Simulation summary

SrPdAs (P-6m2) by r2SCAN meta-GGA -> volume 23.8 Å³ per atom
Ga (Pa-3) by WC -> volume 18.4 Å³ per atom [observed: Ga (Cmcm): volume = 18.63 Å³/atom (220 K, diffraction)]
ordered PtIn0.75Al0.25 (I4/mmm) by PET-OMAD-S (machine-learned potential) -> lowest optical phonon at the zone centre (negative if imaginary) 34.62 cm⁻¹
SnTeS4 (P-1), -1% biaxial strain in the (100) plane by r2SCAN+D3(BJ) -> mean electron effective mass 0.63 electron masses
La6C2BiSb (Fm-3m) by WC -> bulk modulus 69 GPa
ordered FeCo2Si1.5Ge0.5 (Pmm2), -1% uniaxial strain along [001] by PBEsol+DMFT -> calculated band gap 0.00 eV
TiNb2Ru4Al (R-3m) by DFT (PBEsol) -> density of states within about 0.2 eV of the Fermi level 0.398 states/eV per atom
V2GaB (P63/mmc), on the lattice of V2GaC by r2SCAN+rVV10 -> density of states within about 0.2 eV of the Fermi level 0.306 states/eV per atom
CdSiN2 (I-42d) by HSE06 hybrid DFT -> calculated smallest direct gap 3.670 eV, hole mass (harmonic mean over directions) 0.974 m_e
Pb3Sn2Se5 (I4/mmm), -0.5% biaxial strain in the (001) plane by r2SCAN meta-GGA -> energy relative to the unstrained cell 0.683 meV/atom, mean in-plane stress, positive in tension -0.702 GPa
Ga4Al3As7 (R3), at 4 GPa by GFN1-xTB (tight binding) -> volume 21.7 Å³ per atom
MnWC2 (P63/mmc) by DFT-LDA -> density of states within about 0.2 eV of the Fermi level 0.482 states/eV per atom, shear modulus (Hill average) 289.3 GPa, Young's modulus (Hill average) 698.8 GPa, elastic constant C11 715.3 GPa, elastic constant C12 186.9 GPa, elastic constant C13 226.4 GPa